We ran r²SCAN+rVV10 on Cs2NbVBr6 (P-3m1) and found that its atomic volume is 32.1 Å³/atom.

When Tl2Sn3Te10 (I422) is calculated with r²SCAN, the atomic volume is 35.2 Å³/atom.

When InMoI2Br4 (Pmma) is calculated with r²SCAN+U+rVV10, the atomic volume is 33.8 Å³/atom.

As measured, Ba3P14 (P21/c) has a volume of 24.94 Å³/atom (diffraction). When Ba3P14 (C2) is calculated with r²SCAN+rVV10, the atomic volume is 27.1 Å³/atom.

When Rb2CuMnCl6 (I4/mmm) is calculated with PBE, the atomic volume is 26.6 Å³/atom.

Experiment gives CuSbS2 (Pnma) a volume of 20.69 Å³/atom (diffraction). When chalcostibite CuSbS2 (Pnma) is calculated with r²SCAN, the atomic volume is 21.0 Å³/atom.

We ran r²SCAN on LiSr2ReO6 (P21/c) and found that its atomic volume is 12.2 Å³/atom.

We ran r²SCAN on Np2Ni21B6 (Fm-3m) and found that its atomic volume is 10.2 Å³/atom.

We ran r²SCAN on Ca3As2 (P-3m1) and found that its atomic volume is 28.4 Å³/atom.

When LiC6Br (P-6m2) is calculated with r²SCAN+rVV10, the atomic volume is 13.8 Å³/atom.

We ran r²SCAN on Y3Ir4Ga4 (Immm) and found that its atomic volume is 18.5 Å³/atom.

We ran r²SCAN+rVV10 on MoSeI (F-43m) and found that its atomic volume is 24.3 Å³/atom.

We ran r²SCAN on LaPtSb (R3m) and found that its atomic volume is 27.2 Å³/atom.

We ran PBE on V2FeB4 (Immm) (no spin) and found that its atomic volume is 8.3 Å³/atom.

When YZrCu2Al (P42/mnm) is calculated with r²SCAN, the atomic volume is 18.4 Å³/atom.

We ran PBE on PrTaO4 (C2/c) and found that its atomic volume is 13.9 Å³/atom.

We ran r²SCAN on La4LuIrPb2 (I4/mcm) and found that its atomic volume is 30.8 Å³/atom.

In experiments on MnRuAs (P-62m), the volume is 14.76 Å³/atom (diffraction). We ran r²SCAN+rVV10 on MnRuAs (P-62m) and found that its atomic volume is 14.6 Å³/atom.

Experiment gives SiO2 (P3121) a volume of 12.58 Å³/atom (diffraction). We ran PBE on SiO2 (I222) and found that its atomic volume is 11.9 Å³/atom.

When GdPt2BeSi (I4mm) is calculated with r²SCAN, the atomic volume is 16.1 Å³/atom.

We ran PBE on KVTe2 (R-3m) and found that its atomic volume is 29.9 Å³/atom.

We ran r²SCAN+U+rVV10 on FeIrCl6 (P-31c) and found that its atomic volume is 22.3 Å³/atom.

When Ti3Ni2Al11 (I4/mmm) is calculated with r²SCAN, the atomic volume is 14.7 Å³/atom.

When Li2Mn3CuP3 (Pmmn) is calculated with r²SCAN, the atomic volume is 14.8 Å³/atom.

When Cu2ZnTcO6 (P1) is calculated with r²SCAN, the atomic volume is 10.6 Å³/atom.

In experiments on Cs2MgH4 (Pnma), the volume is 23.59 Å³/atom (diffraction). We ran r²SCAN on Cs2MgH4 (I4/mmm) and found that its atomic volume is 26.6 Å³/atom.

We ran r²SCAN+rVV10 on NbOF3 (C2) and found that its atomic volume is 13.3 Å³/atom.

When Cs2NaSbBr6 (Fm-3m) is calculated with HSEsol, the atomic volume is 35.7 Å³/atom.

We ran r²SCAN on RbPF6 (Pa-3) and found that its atomic volume is 14.7 Å³/atom.

When Lu2TcO5 (C2/m) is calculated with r²SCAN, the atomic volume is 12.7 Å³/atom.

Experiment gives MnO (Fm-3m) a volume of 10.97 Å³/atom (diffraction). When MnO (P42/mnm) is calculated with r²SCAN+U, the atomic volume is 13.9 Å³/atom.

When Ag2VO4 (C2/m) is calculated with r²SCAN+U, the atomic volume is 13.2 Å³/atom.